Computed values

Within WC, Al2NiRu [P4/mmm] (-1.5% uniaxial strain along [100], other dimensions held) is found to have a density of states within about 0.2 eV of the Fermi level of 0.356 states/eV per atom, a mean Fermi velocity of 5.276 10⁵ m/s, an energy relative to the unstrained cell of 2.693 meV/atom and a uniaxial stress, positive in tension of -4.795 GPa.
Measurements on AgAuTe4 (P2/c) find a highest zone-centre phonon of 158 cm⁻¹ (300 K, polarized Raman). Within PET-OMAD-S+D3(BJ) (machine-learned potential), AgAuTe4 [P2/c] (remark: doubtful: it relaxed to a cell whose proportions differ from the given one's by over 8%; without LO-TO splitting) is found to have a highest zone-center phonon of 151 cm-1.
Within optB86b-vdW, Ga2V [P6_222] is found to have a density of states within about 0.2 eV of the Fermi level of 0.875 states/eV per atom.
TiWO4 [I-4m2] was studied in GGA-PBEsol, where its density of states within about 0.2 eV of the Fermi level equals 0.304 states/eV per atom.
Within PET-OMat-S (machine-learned potential), ordered W0.6Mo0.4Si2 [C2/m] is found to have a volume of 14 Å³/atom.
In the lab, unstrained BaTiO3 (R3m) shows a volume of 12.84 Å³/atom (diffraction). Within GGA-PBEsol, BaTiO3 [Pm] (+1% biaxial strain in the (001) plane) is found to have a volume of 13 Å³/atom.
Within SCAN, MnSc2SiN4 [P-6m2] is found to have a magnetic moment of 0.6 μB/atom.
B2 AuLi was studied in r²SCAN, where its volume equals 15 Å³/atom.
Within GGA-PBE, TiSiN2O [Cc] is found to have a bulk modulus of 112 GPa.
hexagonal Na3P [P63/mmc] was studied in PBE0, where its calculated smallest direct gap equals 1.785 eV.
An atomically thin sheet of PtSnSe4 (+2.4% biaxial strain in its plane) was studied in GGA-PBE, where its energy relative to the unstrained cell equals 12.12 meV/atom and its mean in-plane stress, positive in tension equals 1.831 N/m.
rhombohedral GaLaO3 [R-3c] (-0.75% biaxial strain in the (0001) plane) was studied in GGA-PBEsol, where its electron effective mass equals 0.50 m_e.
Within LDA, ordered AlTe0.5Se0.5 [R3m] is found to have a volume of 27 Å³/atom.
Within PBE+D3, Zn8S3Se3Te2 [P3m1] is found to have a hole mass (harmonic mean over directions) of 0.309 m_e.
VHfSSe3 [P3m1] (spins alternating (10-10) planes) was studied in PBE+D3(BJ) (remark: doubtful), where its largest spin moment on one atom equals 0.070 μB.
Y2GeSiO7 [Cm] was studied in GGA-PBEsol, where its calculated band gap equals 4.3 eV.
V2CoO3F6 [C2] was studied in PBE+U, where its lattice constant a equals 23.30 Å, its lattice constant b equals 5.286 Å, its lattice constant c equals 5.388 Å and its β of the conventional cell equals 101.9 °.
Within GGA-PBE, a sheet of VS2 (on the lattice of WS2) is found to have a work function of 5.9 eV.
Experimentally, GaSe (P63/mmc) has a volume of 24.13 Å³/atom (diffraction). β-GaSe [P63/mmc] was studied in PBE+D3(BJ), where its volume equals 25 Å³/atom.
Within GGA-PBEsol, ordered W0.5Mo0.5O3 [P4mm] (at 9 GPa) (remark: doubtful) is found to have a shortest distance from O to its first shell of neighbours of 1.716 Å.
Mo5TaN6 [P3m1] was studied in MACE-MPA-0 (machine-learned potential), where its shear modulus (Hill average) equals 33.16 GPa, its Young's modulus (Hill average) equals 94.65 GPa, its elastic constant C11 equals 271.7 GPa, its elastic constant C12 equals 187.8 GPa, its elastic constant C13 equals 164.4 GPa and its elastic constant C33 equals 379.5 GPa.
Within GGA-PBEsol, Sn3GeO8 [Pmmm] (-0.5% biaxial strain in the (001) plane) is found to have a lattice constant a of 3.127 Å, a lattice constant b of 6.575 Å, a lattice constant c of 6.684 Å, a density of 6.729 g/cm³, a mean distance to the nearest neighbour of 1.990 Å and a shortest distance from Ge to its first shell of neighbours of 1.926 Å.
SnNi2Sc2S [R3m] (-1% biaxial strain in the (0001) plane) was studied in GGA-PBEsol, where its volume equals 17 Å³/atom.
Experimentally, MgGeO3 (R-3) has a highest zone-centre phonon of 719 cm⁻¹ (powder, 293 K, Raman spectroscopy). MgGeO3 [Cm] was studied in GGA-PBE (remark: without LO-TO splitting), where its highest zone-center phonon equals 762 cm-1.
Cd3Mg3SeTe5 [P3m1] (+1.5% shear strain between [11-20] and [1-100]) was studied in PBEsol+D3(BJ), where its hole mass (harmonic mean over directions) equals 0.292 m_e.
SnTiPbBaO6 [I-4] was studied in MACE-MPA-0+D3(BJ) (machine-learned potential), where its formation energy equals -2.5 eV/atom.
VNiS4 [P-6m2] was studied in LDA, where its density of states within about 0.2 eV of the Fermi level equals 0.638 states/eV per atom and its largest spin moment on one atom equals 0.000 μB.
ScInCu2O4 [P-3m1] was studied in PBE0, where its calculated smallest direct gap equals 3.912 eV.
Within SevenNet-0 (machine-learned potential), Al2InScO6 [P-3m1] (remark: without LO-TO splitting) is found to have a highest zone-center phonon of 763 cm-1.
Within LDA, AuAlPCl [R3m] is found to have a calculated band gap of 0.0 eV.
Within GGA-PBEsol, VLiF3 [R-3] is found to have a volume of 10 Å³/atom.
Within GGA-PBEsol, an atomically thin sheet of ordered W0.75Mo0.25S2 (+1% uniaxial strain in its plane, at right angles to a shortest lattice vector) is found to have a mean distance to the nearest neighbour of 2.397 Å, a height between the outermost atoms of 3.123 Å, a shortest distance from Mo to its first shell of neighbours of 2.397 Å, a longest distance from Mo to its first shell of neighbours of 2.406 Å and a transverse strain in the plane of -0.203 %.